Calculated properties

Task: estimate the DFT-PBEsol result for Mg2GaPN4 (Pmn21, orthorhombic) ((001) biaxial strain, ε = -0.8%) (remark: without LO-TO splitting).
Answer: top zone-centre optical mode 927 cm-1

Task: estimate the DFT (r2SCAN) result for BeCd2Zn2Se5 (Imm2, orthorhombic) (remark: without LO-TO splitting).
Answer: top zone-centre optical mode 483 cm-1

Task: estimate the DFT-PBEsol result for Sr2CuS3 (Immm, orthorhombic) (in the Ba2CuS3 lattice) (remark: without LO-TO splitting).
Answer: top zone-centre optical mode 279 cm-1

Q: What does DFT-PBEsol give for ordered RuCuZn1.5Cd0.5 (Fmmm, orthorhombic) ((001) biaxial strain, ε = -1%) (remark: without LO-TO splitting)?
A: The top zone-centre optical mode is 294 cm-1.

Task: estimate the DFT-PBEsol result for PbCrF6 (R-3m) (remark: without LO-TO splitting).
Answer: top zone-centre optical mode 605 cm-1

Task: estimate the MACE-MPA-0 (machine-learned potential) result for BaBe2As2 (I4/mmm, tetragonal) (remark: without LO-TO splitting).
Answer: top zone-centre optical mode 544 cm-1

Q: What does PET-MAD-S 1.6 (machine-learned potential) give for MgCuTe2 (Amm2, orthorhombic) (remark: without LO-TO splitting)?
A: The top zone-centre optical mode is 264 cm-1.

Q: What does rVV10 give for ordered MoSSe0.5Te0.5 (Cm, monoclinic) ((100) in-plane biaxial strain of +2%, no out-of-plane cell relaxation) (remark: without LO-TO splitting)?
A: The top zone-centre optical mode is 392 cm-1.

Q: What does DFT (r2SCAN) give for CsAu3S2 (P-3m1, trigonal) (remark: without LO-TO splitting)?
A: The top zone-centre optical mode is 331 cm-1.

Q: What does DFT-PBEsol give for PtCu2Zn3 (P4/mmm, tetragonal) (in the PtAu2Zn3 lattice) (remark: without LO-TO splitting)?
A: The top zone-centre optical mode is 157 cm-1.

Q: What does hybrid DFT (HSE06) give for Ba2Sr2P2O (I4/mmm, tetragonal) ((001) in-plane biaxial strain of +2%, no out-of-plane cell relaxation) (remark: without LO-TO splitting)?
A: The top zone-centre optical mode is 300 cm-1.

Task: estimate the DFT-PBEsol result for Cs4IrO4 (C2/m, monoclinic) (remark: without LO-TO splitting).
Answer: top zone-centre optical mode 687 cm-1

Q: What does hybrid DFT (HSE06) give for Be3ZnSeTe3 (Pm, monoclinic) ((100) biaxial strain, ε = +2%) (remark: without LO-TO splitting)?
A: The top zone-centre optical mode is 514 cm-1.

Q: What does DFT (LDA) give for TiN (F-43m) (remark: without LO-TO splitting)?
A: The top zone-centre optical mode is 585 cm-1.

Task: estimate the DFT (r2SCAN) result for Fe3Mo3Pt2 (R32, rhombohedral) (remark: doubtful: it relaxed to a cell whose proportions differ from the given one's by over 8%; without LO-TO splitting).
Answer: top zone-centre optical mode 278 cm-1

Q: What does PET-MAD-S 1.6 (machine-learned potential) give for BaTeI (Immm, orthorhombic) (remark: without LO-TO splitting)?
A: The top zone-centre optical mode is 180 cm-1.

Q: What does PBEsol+U give for ZnMoN2 (P63/mmc) (remark: without LO-TO splitting)?
A: The top zone-centre optical mode is 753 cm-1.

Measurements on unstrained SnO2 (rutile, P42/mnm) find a highest zone-centre phonon of 782 cm⁻¹ (single crystal, B2g).
Task: estimate the hybrid DFT (HSE06) result for rutile SnO2 (P42/mnm) (-0.8% uniaxial strain along [110]) (remark: without LO-TO splitting).
Answer: top zone-centre optical mode 784 cm-1

Q: What does DFT-PBEsol give for ω-niobium (remark: without LO-TO splitting)?
A: The top zone-centre optical mode is 198 cm-1.

Task: estimate the DFT (r2SCAN) result for K2Li2TiSe4 (C222, orthorhombic) (shear strain of +0.75% between the [100] and [001] directions) (remark: without LO-TO splitting).
Answer: top zone-centre optical mode 449 cm-1

Q: What does PET-OMat-S (machine-learned potential) give for ordered Ba0.5Sr0.5ZnSn (P-3m1, trigonal) (remark: without LO-TO splitting)?
A: The top zone-centre optical mode is 169 cm-1.

Q: What does DFT-PBEsol give for Co3Ag2Ni3 (P3m1, trigonal) (remark: without LO-TO splitting)?
A: The top zone-centre optical mode is 300 cm-1.

Q: What does DFT (r2SCAN) give for Sr3Ca3CoCu2Al3 (Cm, monoclinic) (at 1 gigapascals) (remark: without LO-TO splitting)?
A: The top zone-centre optical mode is 308 cm-1.

Q: What does DFT-PBEsol give for Zr2ZnSi2 (C2/c, monoclinic) (remark: without LO-TO splitting)?
A: The top zone-centre optical mode is 401 cm-1.

Measurements on unstrained MnGa2Se4 (I-4) find a highest zone-centre phonon of 255.3 cm⁻¹ (single crystal, 295 K, polarised Raman).
Q: What does hybrid DFT (HSE06) give for defect chalcopyrite manganese gallium selenide ((001) biaxial strain, ε = -2.4%) (remark: without LO-TO splitting)?
A: The top zone-centre optical mode is 257 cm-1.

Q: What does DFT (r2SCAN) give for SrPt3Ga2 (P6/mmm, hexagonal) (remark: without LO-TO splitting)?
A: The top zone-centre optical mode is 236 cm-1.

Q: What does DFT (r2SCAN) give for Ti2MoAlN2 (Imm2, orthorhombic) (at 4 gigapascals) (remark: without LO-TO splitting)?
A: The top zone-centre optical mode is 688 cm-1.

Q: What does DFT (r2SCAN) give for Li2ScTlS2Se2 (P1, triclinic) (uniaxially strained by -2.25% along [010]) (remark: without LO-TO splitting)?
A: The top zone-centre optical mode is 359 cm-1.

Q: What does hybrid DFT (HSE06) give for RhNi2Sn (P4/mmm) (remark: without LO-TO splitting)?
A: The top zone-centre optical mode is 254 cm-1.

Task: estimate the hybrid DFT (HSE06) result for CuCdAlS3 (Cm, monoclinic) (remark: without LO-TO splitting).
Answer: top zone-centre optical mode 474 cm-1

Q: What does MACE-MPA-0+D3(BJ) (machine-learned potential) give for LiYSe2 (I41/amd) (on the lattice of LiYS2) (remark: without LO-TO splitting)?
A: The top zone-centre optical mode is 320 cm-1.

Q: What does HISS+SOC give for TiRh3 (Pm-3m) (remark: without LO-TO splitting)?
A: The top zone-centre optical mode is 246 cm-1.